Simulation summary

Task: estimate the hybrid DFT (HSE06) result for RbNiAsF$_6$ (P3).
Answer: calculated band gap 5.4 eV

Q: What does HSE12s give for α-quartz GeO$_2$?
A: The calculated band gap is 5.9 eV.
When GeO2 (P3121) is measured, the band gap is 6.6 eV (hexagonal, quartz type).

Q: What does PBEsol+SOC give for Heusler TiFe2Sn (Fm-3m) (+3.6% shear strain between [001] and [110])?
A: The calculated band gap is 0.0 eV.

Q: What does DD-r2SCANH give for GaNbF$_6$ (Fm-3m)?
A: The calculated band gap is 7.2 eV.

Q: What does TASK give for Cs2Ac2SeS3 (Pm) (-0.8% uniaxial strain along [100])?
A: The calculated band gap is 4.1 eV.

Task: estimate the hybrid DFT (HSE06) result for D022 TiAl$_3$.
Answer: calculated band gap 0.0 eV
As measured, TiAl3 (phase not stated) has a band gap of 0 eV (metallic, no gap).

Q: What does hybrid DFT (HSE06) give for ordered In$_{0.375}$Ga$_{0.625}$N (P3m1)?
A: The calculated band gap is 1.4 eV.

Task: estimate the DFT (r2SCAN) result for MgCd2Zn2Se5 (Imm2).
Answer: calculated band gap 1.6 eV

Q: What does DFT-LDA give for ordered Ca$_2$Pd$_2$Zn$_{0.5}$Hg$_{0.5}$ (C2/m)?
A: The calculated band gap is 0.0 eV.

Task: estimate the DFT-LDA result for trigonal In2Zn2YLa (P-3m1, #164).
Answer: calculated band gap 0.0 eV

Task: estimate the HISS result for ordered ZnS$_{0.2}$Se$_{0.8}$ (I-4).
Answer: calculated band gap 3.0 eV
Experiment gives ZnS0.2Se0.8 (P63mc) a band gap of 2.84 eV (nanostructure, UV-vis absorption edge).

Q: What does DD-r2SCANH give for BaNbSbO$_6$ (Cm)?
A: The calculated band gap is 5.9 eV.

Q: What does hybrid DFT (HSE06) give for GeHgSeTe (P-6m2)?
A: The calculated band gap is 0.0 eV.

Q: What does DFT (r2SCAN) give for La$_2$Ag$_3$AuSi$_4$ (C222) (P = 4.5 GPa)?
A: The calculated band gap is 0.0 eV.

Q: What does WC give for AuPO4 (I-4) (on the lattice of AuAsO4)?
A: The calculated band gap is 1.3 eV.

Q: What does DD-RSH-CAM give for SrCa$_5$S$_2$Se$_4$ (C2/m)?
A: The calculated band gap is 3.8 eV.